First-principles data

When Ni<sub>7</sub>Fe [No. 187] is calculated with PET-OMat-S (machine-learned potential), the bulk modulus K is 184 GPa.
When InFeRuTa [No. 216] is calculated with HSE, the bulk modulus K is 230 GPa.
We ran PET-OMAD-S (machine-learned potential) on Ag<sub>2</sub>BaGeS<sub>4</sub> [No. 23] and found that its bulk modulus K is 44 GPa.
When Fe6C3N2 [R-3m] (on the lattice of Al6C3N2) is calculated with GGA-PBEsol (remark: doubtful), the bulk modulus K is 61 GPa.
When Ag<sub>3</sub>Au<sub>2</sub> [No. 10] is calculated with SevenNet-l3i5 (machine-learned potential), the bulk modulus K is 110 GPa.
When C11b niobium disilicide is calculated with GGA-PBEsol, the bulk modulus K is 182 GPa. When NbSi2 (P6222) is measured, the bulk modulus is 191.5 GPa (single crystal, resonant ultrasound spectroscopy).
We ran MACE-MPA-0 (machine-learned potential) on CuMnCeGe<sub>2</sub> [No. 119] and found that its bulk modulus K is 85 GPa.
When Zn<sub>3</sub>Be<sub>3</sub>Se<sub>5</sub>Te [No. 156] is calculated with GGA-PBEsol, the bulk modulus K is 67 GPa.
When CaSnSeO6 [P312] is calculated with SevenNet-l3i5 (machine-learned potential), the bulk modulus K is 99 GPa.
We ran MACE-MPA-0 (machine-learned potential) on Ca<sub>2</sub>Si<sub>3</sub>O<sub>8</sub> [No. 12] and found that its bulk modulus K is 163 GPa.
When NiTiGe [No. 187] is calculated with GGA-PBEsol, the bulk modulus K is 170 GPa.
When RuIrSr [No. 74] is calculated with SevenNet-0 (machine-learned potential), the bulk modulus K is 134 GPa.